Simulation summary

Cd₂PI [R3m], under biaxial strain of +0.75% in the (0001) plane by DFT (PBEsol) => ΔE vs. the undeformed cell 0.934 meV per atom, mean in-plane stress (negative in compression) 0.721 GPa
TaPbSe₂ [P6̄m2], at a pressure of 2 GPa by DFT (PBE) => mean atomic volume 24 Å3/atom; vs experiment: TaPbSe2 (P-6m2) at ambient pressure: volume = 23.96 Å³/atom (diffraction)
Pb2SnTiO6 [Fm-3m] by DFT (PBE) => mean atomic volume 13 Å3/atom
Ti₄CN₃ [Pm3̄m], at a pressure of 5 GPa by PET-MAD-S 1.6 (machine-learned potential) => mean atomic volume 10 Å3/atom
CdNi2O4 [Fd-3m] by DFT (PBEsol) => DOS within ~0.4 eV of E_F 0.531 states/eV per atom, degree of spin polarisation around E_F 72.14 %, largest local magnetic moment (spin contribution) 0.725 μB
LuScO₃ [P3m1] by r2SCAN meta-GGA => calculated E_gap 4.0 eV
BaSrTi₂O₆ [P4/mmm], +2.4% [100] uniaxial strain, lateral dimensions fixed by DFT (PBEsol) => calculated E_gap 1.7 eV; vs experiment: BaSrTi2O6 (alloy, Pm-3m): band gap = 3.46 eV (film, optical absorption edge)
SnO [Pmn21], -1.2% biaxial strain in the (010) plane by rVV10 => ΔE vs. the undeformed cell 1.284 meV per atom, mean in-plane stress (negative in compression) -0.894 GPa
ordered Hf₀.₅Ti₀.₅O₂ [Pmc2₁], under biaxial strain of +0.75% in the (100) plane by r²SCAN+D3(BJ)-ATM => orientationally averaged electronic relative permittivity ε_r,∞ 3.428, n_∞ (orientational average) 1.852; vs experiment: Hf0.5Ti0.5O2 (orthorhombic, Pbcn): refractive index = 2.2 (film, at 550 nm, annealed, XPS Hf:Ti 0.38:0.62)
LaMnSi₃ [P6₃/mmc] by DFT (PBE) => largest local magnetic moment (spin contribution) 1.460 μB
CaF₂ [P4/mmm] by PET-MAD-S 1.6+D3(BJ) (machine-learned potential) => heat of formation -4.1 eV atom⁻¹; vs experiment: CaF2 (Fm-3m): formation enthalpy = -1215 kJ/mol (298.15 K)
ordered Ga₀.₅In₀.₅N [R3̄m] by SCAN => calculated E_gap 1.0 eV; vs experiment: Ga0.5In0.5N (alloy, wurtzite, P63mc): band gap = 1.75 eV (film, 295 K, optical absorption)